[OFR2] CrHf2NbN4 [C2/m, no. 12]: magnetic moment per atom = 0.01 μ_B/atom
[LDA+SOC] VMn2Ge [P4/mmm, no. 123], +1.2% biaxial strain in the (100) plane: DOS within ~0.2 eV of E_F = 0.894 states/eV per atom, maximum site-projected spin moment = 0.550 Bohr magnetons, maximum absolute m_orb over all atomic sites = 0.010 Bohr magnetons
[HLE16] MgSb4Te7 [P-3m1, no. 164]: m_e* = 0.17 m_e
[optB86b-vdW] TiSi3O8 [P2/m, no. 10], +1.5% biaxial strain in the (001) plane (remark: doubtful): m_e* = 1.15 m_e
[hybrid DFT (HSE06)] InGa2AlAs4 [I-4, no. 82], on the lattice of InGa2AlP4: calculated lowest direct bandgap = 2.005 eV
[vdW-DF3-opt2] rhombohedral arsenic: volume per atom = 22.1 Å³/atom; vs measured: volume 21.52 Å³/atom (299 K, diffraction)
[hybrid DFT (HSE06)] In3Al2P3As2 [R3m, no. 160]: volume per atom = 24.5 Å³/atom
[r²SCAN+rVV10] Ti2S3Te [P3m1, no. 156]: calculated E_g = 0.00 eV